DFT results

At the PBE level, rock-salt LiCl shows a theoretical lowest direct band-gap energy E_dir of 6.522 eV. When it is measured, the band gap is 9.5 eV (rock-salt, approximate).
According to optB88-vdW, a (001) thin film of BaCl2 (approximately 9 Å thick) has a theoretical lowest direct band-gap energy E_dir of 5.181 eV.
According to HSEsol, a 2D sheet of Sb2Te3 (space group Pnma, no. 62) (1 monolayer) has a theoretical lowest direct band-gap energy E_dir of 1.221 eV.
At the HSE06@PBE level, a (110) thin film of InAs (≈9 Å thick, As → Sb substitution at the outermost As sites) shows a theoretical lowest direct band-gap energy E_dir of 1.139 eV.
According to LDA, a (11-20)-oriented surface of wurtzite HgSe (space group P6_3mc, no. 186) (10.9 Å thick film) has a theoretical lowest direct band-gap energy E_dir of 0.513 eV. In the lab, bulk HgSe (F-43m) shows a band gap of 0.0 eV (zero-gap material).
According to PBE0@PBE, AlYO3 (space group R-3c, no. 167) has a theoretical lowest direct band-gap energy E_dir of 7.750 eV.
At the HSE06 level, GeSiO4 (space group P-42_1m, no. 113) shows a theoretical lowest direct band-gap energy E_dir of 4.623 eV.
At the PBE level, the (110) surface of HfSnS4 (space group Imma) (5.1 Å film) shows a theoretical lowest direct band-gap energy E_dir of 1.228 eV.
According to LDA, the (10-10) surface of Pb4S3Se (space group R-3m) (6.1 Å film) has a theoretical lowest direct band-gap energy E_dir of 0.396 eV.
At the LDA level, a (111) thin film of Ag2O (≈8 Å thick, O → Se substitution at the outermost O sites) shows a theoretical lowest direct band-gap energy E_dir of 1.092 eV.
At the LDA level, GaInSe2 (space group R3m, no. 160) (remark: doubtful: the gap is so narrow that the bands may be crossed or inverted) shows a theoretical lowest direct band-gap energy E_dir of 0.121 eV.
According to HSE06@PBE, a (001) thin film of MoCaO4 (approximately 8 Å thick) has a theoretical lowest direct band-gap energy E_dir of 5.222 eV.
At the HSE06@PBE level, a sheet of BiSbTe3 (space group R3m) (2 layers) shows a theoretical lowest direct band-gap energy E_dir of 0.717 eV.
According to r2SCAN, a (100)-oriented surface of RbCsO2 (space group Imm2, no. 44) (6.3 Å thick film) has a theoretical lowest direct band-gap energy E_dir of 1.126 eV.
At the LDA+SOC level, orthorhombic GeS (space group Pnma) shows a theoretical lowest direct band-gap energy E_dir of 1.094 eV. Measurements on it find a smallest direct gap of 1.59 eV (single crystal, 295 K, photoreflectance).
According to r2SCAN, a (100)-oriented surface of Ti2CaSrO6 (space group I-42m, no. 121) (5.5 Å thick film) has a theoretical lowest direct band-gap energy E_dir of 3.572 eV.
According to HSE06@PBE, a 2D sheet of ZnCdCl4 (space group C2/m, no. 12) (1 monolayer) has a theoretical lowest direct band-gap energy E_dir of 5.468 eV.
At the revPBE+D3 level, a (11-20)-oriented surface of ZnMgSe2 (space group P3m1, no. 156) (10.4 Å thick film) shows a theoretical lowest direct band-gap energy E_dir of 2.253 eV.
According to HSE06@PBE, a (010)-oriented surface of ZnBe3STeSe2 (space group Cm, no. 8) (11.4 Å thick film) has a theoretical lowest direct band-gap energy E_dir of 2.494 eV.
At the PBE0@PBE level, K3P (space group P6_3/mmc, no. 194) shows a theoretical lowest direct band-gap energy E_dir of 1.792 eV.
According to LDA, a (001)-oriented surface of TiO2-B (6.3 Å thick film) has a theoretical lowest direct band-gap energy E_dir of 2.637 eV. In the lab, bulk TiO2 (anatase, I41/amd) shows a smallest direct gap of 3.98 eV (experiment quoted from earlier work).
At the r2SCAN+rVV10 level, a (100)-oriented surface of Ga2S2Te (space group I4_1md, no. 109) (14.5 Å thick film) shows a theoretical lowest direct band-gap energy E_dir of 2.071 eV.
According to GLLB-SC, a (010) thin film of Ga2Se3 (≈12 Å thick, Se → Te substitution at the outermost Se sites) has a theoretical lowest direct band-gap energy E_dir of 2.350 eV.
According to PBE+D3(BJ), the (11-20) surface of hexagonal La2O2S (space group P-3m1) (8.0 Å film) has a theoretical lowest direct band-gap energy E_dir of 2.716 eV.